CuAgIn2 [Amm2] was studied in r2SCAN meta-GGA, where its Cu 3d partial density of states at the Fermi level per eV per Cu atom equals 0.076, its Ag 4d partial density of states at the Fermi level per eV per Ag atom equals 0.046, its In 5s partial density of states at the Fermi level per eV per In atom equals 0.11 and its In 5p partial density of states at the Fermi level per eV per In atom equals 0.34. orthorhombic HfZrTiRh [Imm2, #44] was studied in r2SCAN meta-GGA, where its net magnetization equals 0.00 μB per atom. hexagonal HoMgIn [P-62m, #189] was studied in r2SCAN meta-GGA, where its second-order elastic constant C11 equals 109 GPa, its second-order elastic constant C12 equals 27.6 GPa, its second-order elastic constant C13 equals 38.5 GPa, its second-order elastic constant C33 equals 111 GPa and its second-order elastic constant C44 equals 58.0 GPa. orthorhombic Zn3Co2Fe12O24 [Imm2, #44] was studied in r2SCAN+U shifted to the HSE06 gap, where its n_∞ equals 2.27, its electronic contribution to the dielectric constant equals 5.17, its refractive index at a wavelength of 589 nm equals 3.00, its optical birefringence (λ → ∞) equals 0.074, its Δn at 589 nm equals 0.732 and its direct optical absorption onset E_onset at 1 μm⁻¹ equals 2.11 eV. Within r2SCAN+rVV10, orthorhombic Sr2YGaTe5 [Cmc2_1, #36] is found to have an effective mass of holes in the b direction of 0.44 m0, a hole effective mass along [100] of 1.3 m0 and a hole effective mass along [001] of 1.7 m0. Within r2SCAN+rVV10, monoclinic C4H8N2O6U [C2/c, #15] is found to have an EFG tensor eigenvalue V_zz for N of 8.64 ×10²¹ V/m², a nitrogen electric field gradient (EFG) asymmetry parameter of 0.81, a modulus of the nitrogen nuclear quadrupole coupling e²Qq/h of 4.27 MHz, a highest ν_NQR(N) of 4.07 MHz, an EFG tensor eigenvalue V_zz for U of 83.9 ×10²¹ V/m² and a uranium electric field gradient (EFG) asymmetry parameter of 0.21. tetragonal LaAu2GaAl4 [P4/nmm, #129] was studied in r2SCAN meta-GGA, where its optical dielectric constant (real part, 633 nm) equals 3.9 and its ε″(633 nm) equals 16. orthorhombic Zn5GaAl2 [Pbam, #55] was studied in r2SCAN meta-GGA, where its mean atoms-in-molecules (AIM) basin volume for Zn equals 15.6 Å3, its mean atoms-in-molecules (AIM) basin volume for Ga equals 18.1 Å3 and its mean atoms-in-molecules (AIM) basin volume for Al equals 12.7 Å3. monoclinic KAu(SeO4)2 [C2/m, #12] was studied in r2SCAN meta-GGA, where its energy spacing of the two uppermost valence bands equals 0.41 eV. TiPd2Pt9 [P4/mmm] was studied in r2SCAN meta-GGA, where its plasma energy ħω_p equals 4.57 eV, its r.m.s. Fermi speed equals 3.30 ×10⁵ m/s, its ρ·λ equals 8.82 ×10⁻¹⁶ Ω m², its minimum plasma energy ħω_p equals 3.39 eV, its highest plasma frequency ω_p in any direction equals 5.06 eV and its resistivity scaling figure of merit ρλ for the best axis equals 7.55 ×10⁻¹⁶ Ω m². Zn2SiO4-III [Pnma] was studied in r2SCAN meta-GGA, where its shear modulus equals 38.0 GPa, its Young's modulus E equals 99.5 GPa, its Poisson's ratio ν equals 0.31, its mass per unit volume equals 4.27 g/cm^3, its bulk modulus of elasticity equals 87.1 GPa and its universal elastic anisotropy (A_U) equals 0.21. When Zn2SiO4 (willemite, R-3) is measured, the density is 3.9 g/cm³. Within r2SCAN meta-GGA, orthorhombic La2Au3Ga2 [Cmcm, #63] is found to have an occupation n_4s per Ga atom of 1.2, a centre of gravity of the occupied Ga 4s states with respect to the Fermi energy of -6.46 eV, an occupation n_4p per Ga atom of 2.2 and a centre of gravity of the occupied Ga 4p states with respect to the Fermi energy of -3.06 eV. hexagonal Ti4SnPN2 [P-6m2, #187] was studied in r2SCAN meta-GGA, where its interband imaginary permittivity ε″ at 0.5 eV equals 69, its interband imaginary permittivity ε″ at 0.75 eV equals 40, its interband imaginary permittivity ε″ at 1 eV equals 26, its interband imaginary permittivity ε″ at 1.25 eV equals 27, its interband imaginary permittivity ε″ at 1.5 eV equals 28 and its interband imaginary permittivity ε″ at 2 eV equals 20. orthorhombic Hf2Ir5Sn [Pbam, #55] was studied in r2SCAN meta-GGA, where its N(E_F) equals 0.34 per eV per atom. Within r2SCAN meta-GGA, tetragonal La2Pt3Al4Sn [P-4m2, #115] is found to have a ρ × λ (worst axis) of 48.4 ×10⁻¹⁶ Ω m². cubic Mn2HfAl [Fm-3m, #225] was studied in r2SCAN meta-GGA, where its volume magnetization μ_0M equals 1.01 T and its spin polarization at E_F equals -39 %. Within r2SCAN meta-GGA, hexagonal TiMoGaC [P-6m2, #187] is found to have a cell volume per atom of 13.3 A^3/atom. trigonal Sr3MnNb2O9 [P-3m1, #164] was studied in r2SCAN+U, where its largest magnetic moment from the spin density integrated over an atomic sphere equals 4.14 μB. Within r2SCAN+U, Ca2MgFeO6 [C2/m] is found to have a distance between the nearest iron and oxygen atoms of 1.83 Å, a distance between the nearest magnesium and oxygen atoms of 2.01 Å and a distance between the nearest calcium and oxygen atoms of 2.35 Å. Within r2SCAN meta-GGA, orthorhombic Sc6Zn5In [Immm, #71] is found to have an occupation n_5p per In atom of 3.1 and a centre of gravity of the occupied In 5p states with respect to the Fermi energy of -2.34 eV. Within r2SCAN meta-GGA, orthorhombic Fe2CoAl [Pmmm, #47] is found to have a ΔH_f of -0.21 eV atom⁻¹. monoclinic CuTaS3 [P2_1/m, #11] was studied in r2SCAN + SOC, where its r²SCAN bandgap including SOC equals 0.34 eV. As measured, CuTaS3 (Pnma) has a band gap of 1.24 eV (photoluminescence). monoclinic MgVF5 [C2/c, #15] was studied in r2SCAN+U, where its bandgap pressure coefficient α_P equals -6.4 meV/GPa, its computed bandgap volume deformation potential α_V equals 0.57 eV, its computed rate of change of the minimum vertical gap with the natural logarithm of volume equals 0.57 eV, its relative change in magnetic moment per unit volumetric strain, (dM/M)/(dV/V) equals 0.08 and its bulk modulus of elasticity equals 88.8 GPa. SrIr [P63/mmc] was studied in r2SCAN meta-GGA, where its N(E_F) with SOC equals 0.27 per eV per atom.